| crystal | space group | theory | result | experimental value |
|---|---|---|---|---|
| BiMnVO5 | P-1 | r²SCAN+U+rVV10 | largest local moment 4.16 μB; J_s 0.00 T; E(lowest non-FM order) − E(FM) -1 meV per magnetic atom | - |
| MgCrO2 | #12 | r²SCAN+U | calculated E_g 2.66 eV | - |
| Ca2Sc2S5 | #12 | DFT (PBE) | formation enthalpy -2.03 eV atom⁻¹ | - |
| Li2YGe | Fm-3m | DFT (r2SCAN) | formation enthalpy -0.38 eV atom⁻¹ | - |
| MgFeF6 | Cmmm | r²SCAN+U | net spin moment 0.00 μB/atom | - |
| NaU2Cl6 | #147 | r²SCAN+rVV10 | formation enthalpy -2.12 eV atom⁻¹ | - |
| NdAlTeO6 | P-31c | r²SCAN+rVV10 | formation enthalpy -2.62 eV atom⁻¹ | - |
| beta-Li3PO4 | - | G0W0@r²SCAN | min. E_g^dir (G0W0, r2SCAN start) 10.02 eV; E_g,dir − E_g (G0W0 on r2SCAN) 0.12 eV | Li3PO4 (γ, Pnma): band gap 8.0 eV (single crystal) |
| CsCdBr3 | Imma | PBEsol, harmonic | softest optical mode frequency at q = 0 in GGA-PBEsol (negative if unstable) 14 cm^-1; ω_max(Γ) (PBEsol, no NAC) 176 cm^-1; PBEsol-calculated frequency of the lowest-lying cell-doubling phonon (negative for an unstable mode) 13 cm^-1; GGA-PBEsol frequency of the leading phonon instability (negative, 0 if absent) 0 cm^-1; maximum lattice vibrational frequency at the PBEsol level 181 cm^-1; mean vibrational frequency calculated with the PBEsol functional 73 cm^-1 | - |
| ZnP2O6 | #15 | PBE0 | volume per atom 12.0 Å³/atom | ZnP2O6 (Cc): volume 13.17 Å³/atom (293 K, diffraction) |
| Sc2ZnGe | #38 | DFT (r2SCAN) | net spin moment 0.17 μB/atom | - |
| CoAlSi | #129 | DFT (r2SCAN) | formation enthalpy -0.31 eV atom⁻¹ | - |
| BaMg4GeSb2 | #166 | HSEsol | calculated E_g 0.80 eV | - |
| Rb4F7 | #197 | DFT (r2SCAN) | formation enthalpy -2.12 eV atom⁻¹ | - |
| N4Te3 | #225 | r²SCAN+rVV10 | shear elastic modulus 2 GPa; Young's modulus (Y) 5 GPa | - |
| Mn2PdPt | #47 | DFT (r2SCAN) | mass density 11.63 g/cm³; formation energy ΔE_cp relative to the most competing phases -9 meV per atom; cohesive energy of the solid 4.72 eV atom⁻¹; electronic density of states at the Fermi level N(E_F) 0.10 per eV per atom | - |
| MnFeGe4 | #125 | DFT (r2SCAN) | shear elastic modulus 69.3 GPa; Young's modulus (Y) 160 GPa | - |
| OsSi4As3P | #1 | DFT (r2SCAN) | calculated E_g 1.46 eV | - |
| V2Pt | #194 | DFT (PBE) | mass density 11.31 g/cm³; formation energy ΔE_cp relative to the most competing phases 190 meV per atom; cohesive energy of the solid 5.72 eV atom⁻¹; electronic density of states at the Fermi level N(E_F) 1.04 per eV per atom | - |
| TaWOs6 | P63/mmc | DFT (PBE) | volume per atom 14.9 Å³/atom | - |
| Tl2CoPdCl6 | #225 | r²SCAN+U | net spin moment 0.10 μB/atom | - |
| Pa2O4S | R-3m | r²SCAN+rVV10 | formation enthalpy -3.44 eV atom⁻¹ | - |
| AgPbIrF6 | #149 | hybrid DFT (HSE06) | calculated minimum vertical gap between the valence and conduction bands 3.69 eV | - |
| CsSiI3 | #160 | hybrid DFT (HSE06) | calculated E_g 1.02 eV | - |